According to MACE-MPA-0 (machine-learned potential), Ga2AlLi3O6 (C2/m) has a volume per atom of 8.8 Å^3/atom.

At the DFT-PBEsol level, Y2Sc3N5 (I4/mmm) shows a volume per atom of 12.5 Å^3/atom.

At the MACE-MPA-0+D3(BJ) (machine-learned potential) level, ordered Zr0.5Ti0.5SiN2O (P1) shows a volume per atom of 14.3 Å^3/atom.

According to DFT (LDA), Ti2FeS4 (C2/m) has a volume per atom of 14.3 Å^3/atom.

According to DFT-PBEsol, GaIn2Sb3 (I-4m2) has a volume per atom of 32.6 Å^3/atom.

At the SevenNet-l3i5 (machine-learned potential) level, Ta2O5 (tantalum pentoxide) (Pmmn) shows a volume per atom of 14.2 Å^3/atom. In the lab, Ta2O5 (Pmmm) shows a volume of 12.73 Å³/atom (diffraction).

At the PET-MAD-S 1.6 (machine-learned potential) level, hexagonal close-packed platinum shows a volume per atom of 15.5 Å^3/atom. Experiment gives Pt (Fm-3m) a volume of 15.08 Å³/atom (diffraction).

At the DFT-PBEsol level, perovskite barium stannate shows a volume per atom of 14.1 Å^3/atom. As measured, it has a volume of 13.87 Å³/atom (diffraction).

At the SevenNet-0 (machine-learned potential) level, In3TiO6 (R3) shows a volume per atom of 12.8 Å^3/atom.

At the DFT (r2SCAN) level, W3SnO8 (Immm) shows a volume per atom of 11.5 Å^3/atom.

According to PET-OMAD-S (machine-learned potential), AlKTe2 (I4/mcm) has a volume per atom of 31.1 Å^3/atom.

According to revPBE+D3(BJ), ordered Cd0.5Hg0.5S0.5Se0.5 (R3m) has a volume per atom of 27.1 Å^3/atom.

At the PET-OMat-S (machine-learned potential) level, BiMgK (P4/nmm) shows a volume per atom of 34.8 Å^3/atom.

At the DFT (r2SCAN) level, lonsdaleite (C) (P63/mmc) shows a volume per atom of 5.7 Å^3/atom. As measured, it has a volume of 5.66 Å³/atom (diffraction).

According to DFT-PBE, scheelite-type calcium tungstate has a volume per atom of 13.5 Å^3/atom. Measurements on it find a volume of 13.04 Å³/atom (298 K, diffraction).

At the DFT-PBE level, Ge2N2O (Cmc2_1) shows a volume per atom of 14.4 Å^3/atom. As measured, Ge2N2O (Cmc21) has a volume of 13.68 Å³/atom (diffraction).

At the rev-vdW-DF2 level, GeScSbTe4 (R3m) shows a volume per atom of 30.3 Å^3/atom.

At the DFT (r2SCAN) level, SnWMoTiS8 (P-1) shows a volume per atom of 20.7 Å^3/atom.

According to DFT-PBE, ordered Zn0.5Cd0.5S0.5Se0.5 (I2_12_12_1) has a volume per atom of 24.6 Å^3/atom.

At the DFT-PBEsol level, Nb2Zr4C3N3 (Pm) shows a volume per atom of 11.7 Å^3/atom.

At the DFT-PBEsol level, SrCd3F8 (Pm-3m) shows a volume per atom of 13.8 Å^3/atom.

According to DFT-PBEsol, KYF4 (R-3m) has a volume per atom of 15.6 Å^3/atom. As measured, KYF4 (P32) has a volume of 16.39 Å³/atom (293 K, diffraction).

At the DFT (LDA) level, ordered CsHgSbSe0.5S2.5 (Cm) shows a volume per atom of 28.0 Å^3/atom.

According to DFT-PBE, WTiZr2Hf2N6 (C2) has a volume per atom of 11.3 Å^3/atom.

According to MACE-MPA-0 (machine-learned potential), AuAg3S2 (R32) has a volume per atom of 25.0 Å^3/atom. When AuAg3S2 (P4132) is measured, the volume is 19.13 Å³/atom (diffraction).

According to r2SCAN+D3(BJ), Ga5InSe6 (Cm) has a volume per atom of 25.3 Å^3/atom.

According to PBE+D3(BJ), Te11Se (C2) has a volume per atom of 31.5 Å^3/atom.

At the DFT (r2SCAN) level, ordered Al0.75In0.25N (P-43m) shows a volume per atom of 11.6 Å^3/atom.

According to Tersoff (force field), ordered Si0.5Ge0.5 (Iba2) has a volume per atom of 19.6 Å^3/atom.

At the Buckingham (force field) level, brookite (titanium dioxide) shows a volume per atom of 10.6 Å^3/atom. Experimentally, TiO2 (Pbca) has a volume of 10.72 Å³/atom (diffraction).

At the DFT-PBE level, L12 Au3Ag (Pm-3m) shows a volume per atom of 17.8 Å^3/atom.

According to PET-OMAD-S+D3(BJ) (machine-learned potential), SnTiHf2S8 (P2/m) has a volume per atom of 19.7 Å^3/atom.